Calculated properties

We ran DFT (PBE) on B2 NiAl [Pm-3m] and found that its electronic density of states near the Fermi level (within about 0.2 eV) is 0.424 states/eV per atom, its mean magnitude of the group velocity on the Fermi surface is 7.273 10⁵ m/s, its free-carrier plasma energy averaged over all directions is 7.226 eV and its (ρλ)_avg over directions is 7.252 10⁻¹⁶ Ω m².
When hexagonal CoBC [P-6m2, no. 187] is calculated with PET-OMat-S (machine-learned potential), the enthalpy of formation is 0.28 eV atom⁻¹.
When trigonal Zn$_{3}$In$_{2}$O$_{6}$ [P3m1, no. 156] is calculated with PBE+D3(BJ), the crystallographic density D$_{x}$ is 6.077 g/cc, the average nearest-neighbor distance is 2.014 Å, the a-axis length is 3.423 Å, the cell length c is 14.05 Å and the mean first-shell distance at the O site is 2.062 Å.
We ran DFT (PBE) on tetragonal ordered Ni$_{3}$Ge$_{0.5}$Si$_{0.5}$ [P4/mmm, no. 123] (-2% biaxial strain in the (001) plane) (remark: doubtful) and found that its electronic density of states near the Fermi level (within about 0.2 eV) is 0.470 states/eV per atom.
When CO2 [C2] (-4.5% biaxial strain in the (001) plane) is calculated with DFT (PBEsol) (remark: doubtful), the electron effective mass m* is 1.81 m_0.
We ran rev-vdW-DF2 on Ge3Cl8 [P21/c] (-0.8% uniaxial strain along [010]) and found that its mean atomic volume is 24.2 Å³/atom.
When monoclinic SnMgO$_{2}$ [P2$_{1}$/m, no. 11] is calculated with PBE+rVV10L (remark: doubtful: it includes the strain energy of another functional's geometry), the enthalpy of formation is -1.87 eV atom⁻¹.
We ran DFT-LDA on tetragonal Ti$_{2}$AgIn [P4mm, no. 99] (+2% uniaxial strain along [100]) and found that its lowest optical-branch frequency at the BZ center (negative for an imaginary mode) is 120.0 cm-1.
We ran PET-OMat-S (machine-learned potential) on BaTiO3 [P63/mmc] and found that its mean atomic volume is 15.2 Å³/atom. Experimentally, BaTiO3 (R3m) has a volume of 12.83 Å³/atom (diffraction).
When rhombohedral ordered Cd$_{0.2}$Zn$_{0.8}$S [R3m, no. 160] (+1% uniaxial strain along [0001]) is calculated with Stillinger-Weber (force field), the energy difference ΔE with respect to the unstrained lattice is 0.544 meV atom⁻¹ and the uniaxial stress (tension positive) is 0.831 GPa.
When Sc3NbN4 [Pm-3m] (on the lattice of HfSc3N4) is calculated with DFT (PBEsol) (remark: without LO-TO splitting), the highest Γ-point phonon frequency is 513 cm-1.
We ran DFT (PBEsol) on trigonal Hg$_{2}$Mg$_{4}$Se$_{3}$Te$_{3}$ [P3m1, no. 156] and found that its crystallographic density D$_{x}$ is 5.113 g/cc, its average nearest-neighbor distance is 2.653 Å, its a-axis length is 4.430 Å, its cell length c is 21.37 Å and its mean distance between the magnesium site and the 4 closest atoms is 2.678 Å.
When MgSr2TeO6 [Fm-3m] (on the lattice of MgBa2TeO6) is calculated with RPBE (remark: doubtful), the direction-averaged hole mass m$_{h}$ (harmonic mean) is 1.228 m_0.
We ran DFT (r2SCAN) on Li2InPTe [P4/mmm] and found that its electronic density of states near the Fermi level (within about 0.2 eV) is 0.238 states/eV per atom.
When MgZn2O3 [P3m1] (+0.75% biaxial strain in the (0001) plane) is calculated with PET-MAD-S 1.6 (machine-learned potential), the energy difference ΔE with respect to the unstrained lattice is 1.090 meV atom⁻¹ and the half-trace of the in-plane stress tensor (compression negative) is 1.950 GPa.
We ran DFT (PBE) on NiAs-type TiS (+3% uniaxial strain along [11-20]) (remark: doubtful: the average over energy may be far from the value at the Fermi level itself, and can even change the other way) and found that its electronic density of states near the Fermi level (within about 0.2 eV) is 0.625 states/eV per atom.